Simulation summary

- ordered Hf$_{0.25}$Ti$_{0.75}$O$_2$ (space group P-4m2, No. 115), at the lattice parameters of HfZr$_3$O$_8$: PBEsol (remark: without LO-TO splitting) ω$_{max}$(Γ) 633 cm-1
- CdHgSSe (space group P3m1), -1% biaxial strain in the (0001) plane: MACE-MPA-0 (machine-learned potential) (remark: without LO-TO splitting) ω$_{max}$(Γ) 227 cm-1
- HgZn$_2$SeTe$_2$ (space group P3m1, No. 156), (10-10) biaxial strain, ε$_∥$ = +4.5%, ε$_⊥$ = 0: PBEsol (remark: without LO-TO splitting) ω$_{max}$(Γ) 183 cm-1
- ordered Sc$_{0.5}$Al$_{0.5}$N (space group R-3m, No. 166), uniaxially strained by +3% along [11-20]: PBEsol (remark: without LO-TO splitting) ω$_{max}$(Γ) 671 cm-1
- NiAs-type platinum monobismuthide: CHGNet 0.3.0 (machine-learned potential) (remark: without LO-TO splitting) ω$_{max}$(Γ) 116 cm-1
- wurtzite gallium monophosphide (space group P6$_3$mc, No. 186): LDA (remark: without LO-TO splitting) ω$_{max}$(Γ) 378 cm-1 [experiment: GaP (zinc blende, F-43m): highest zone-centre phonon 367.3 cm⁻¹ (300 K, Raman scattering)]
- MoSeTe (space group P-6m2, No. 187): r2SCAN+D3(BJ) (remark: without LO-TO splitting) ω$_{max}$(Γ) 342 cm-1
- Ba$_2$TiNbO$_6$ (space group P4/mmm, No. 123): SevenNet-l3i5 (machine-learned potential) (remark: without LO-TO splitting) ω$_{max}$(Γ) 504 cm-1
- Sr$_4$ZrO$_6$ (space group R-3c, No. 167): SevenNet-l3i5 (machine-learned potential) (remark: without LO-TO splitting) ω$_{max}$(Γ) 592 cm-1
- 2H delafossite copper indium oxide, ε$_{biax}$ = +1.6% in the (11-20) plane: PET-MAD-S 1.6+D3(BJ) (machine-learned potential) (remark: without LO-TO splitting) ω$_{max}$(Γ) 692 cm-1 [experiment: unstrained CuInO2 (3-layer polytype, R-3m): highest zone-centre phonon 678 cm⁻¹ (powder, Raman)]
- NiMo (space group Pm-3m, No. 221): PBE (remark: without LO-TO splitting) ω$_{max}$(Γ) 42 cm-1
- SrCaVO$_4$ (space group I4mm, No. 107): SevenNet-0 (machine-learned potential) (remark: without LO-TO splitting) ω$_{max}$(Γ) 540 cm-1